Simulation summary

Formula & Space group & experiment & Functional & Computed smallest direct band-gap energy E$_g$,dir [eV] \\
\hline
V$_2$O$_5$ (vanadia) & P2$_1$2$_1$2$_1$, orthorhombic & V2O5 (Pmmn): smallest direct gap 2.3 eV (powder, diffuse reflectance) & HSE06 hybrid DFT & 3.05 \\